First-principles data

We ran DFT-PBE on MoHfP2 (P-3m1) (+1.2% uniaxial strain along [11-20]) and found that its density of electronic states g(E) within roughly 0.2 eV on either side of the Fermi level is 0.424 states/eV per atom, its strain energy is 1.245 meV/atom and its uniaxial stress (tension positive) is 2.145 GPa.
When MnHo2Se4 (I-42d, no. 122) is calculated with DFT-PBE, the mean atomic volume is 27.5 Å3/atom.
We ran DFT-PBE on fcc cobalt and found that its bulk modulus B0 is 215 GPa. Measurements on it find a bulk modulus of 182 GPa (300 K).
We ran DFT-PBEsol on anti-K2NiF4-type Ca4As2O (+2% uniaxial strain along [001]) and found that its electron effective mass is 0.26 mₑ.
We ran SCAN on Ni2CaO4 (I41/a, no. 88) (+3.6% biaxial strain in the (001) plane) and found that its max. atomic spin moment ms is 0.703 Bohr magnetons and its mean biaxial stress (tension positive) is 6.612 GPa.
We ran DFT-r2SCAN on vacancy-ordered double perovskite cesium hexachloroplumbate(IV) (Fm-3m, no. 225) (remark: doubtful) and found that its reciprocal of the direction-averaged inverse hole effective mass is 1.757 mₑ.
We ran HSEsol on a sheet of VSe2 (+1% uniaxial strain along a shortest lattice vector) (remark: not the ground state; doubtful: this k-mesh is coarse for a metal) and found that its electron work function is 5.26 eV.
We ran DFT-PBE on TaLaSr2As4 (C2/m, no. 12) (+1% uniaxial strain along [010]) and found that its longest Sr–X distance (X = first-shell neighbor) is 3.237 Å and its mean strain normal to the load axis is -0.277 %.
When Pt2S3Se (P3m1, no. 156) (at 1 GPa) is calculated with PBE+D3(BJ), the calculated energy band gap is 0.23 eV.
When CrPS4 (C2/m) (-1.5% biaxial strain in the (001) plane) is calculated with DFT (LDA), the calculated energy band gap is 0.34 eV. In the lab, unstrained CrPS4 (C2/m) shows an optical gap of 1.4 eV (optical absorption edge).
When L12 Ni3Ge (Pm-3m) (on the lattice of Ni3Si) is calculated with MACE-MPA-0 (machine-learned potential), the wavenumber of the lowest-lying optical phonon at the Brillouin zone centre (negative if imaginary) is 185.4 cm-1.
We ran r²SCAN0 on SiSSe (P3m1, no. 156) (+0.75% shear strain between [1-100] and [0001]) and found that its calculated energy band gap is 2.22 eV.